We ran r2SCAN+rVV10 on AgGdCaS3 in C2/m, #12 and found that its net magnetic moment is 0.0 μB/atom. We ran PBEsol+DMFT at 600 K on MnO(OH)·H2O in P21 (double counting: following, kelvin: 600) and found that its magnetic ions' share of the states at the poorer edge of the gap by DMFT, taken as 0 if there is no gap or a wide band sets it is 66 %. In experiments on C6H2O2NBr3 (C2/c), the volume is 16.36 Å³/atom (297 K, diffraction). When C6H2O2NBr3 in C2/c is calculated with r2SCAN+D4, the volume is 16 Å³/atom. Measurements on HgI2 (P42/nmc) find a density of 6.28 g/cm³ (red tetragonal, 298 K). We ran vdW-DF3-opt2 on α-mercuric iodide in P4_2/nmc, #137 and found that its density is 6.28 g/cm³ and its energy above competing phases is -51 meV/atom. We ran r2SCAN meta-GGA on HfBeSi in P63/mmc and found that its volume is 14 Å³/atom. We ran HSE06 hybrid DFT on half-Heusler lithium zinc arsenide in F-43m, #216 and found that its volume is 17 Å³/atom. We ran vdW-DF-cx on Ag2BaSnS4 in I222 and found that its net magnetic moment is 0.0 μB/atom. When AuRbO2 in Pmn2_1, #31 is calculated with r2SCANh, the net magnetic moment is 0.0 μB/atom.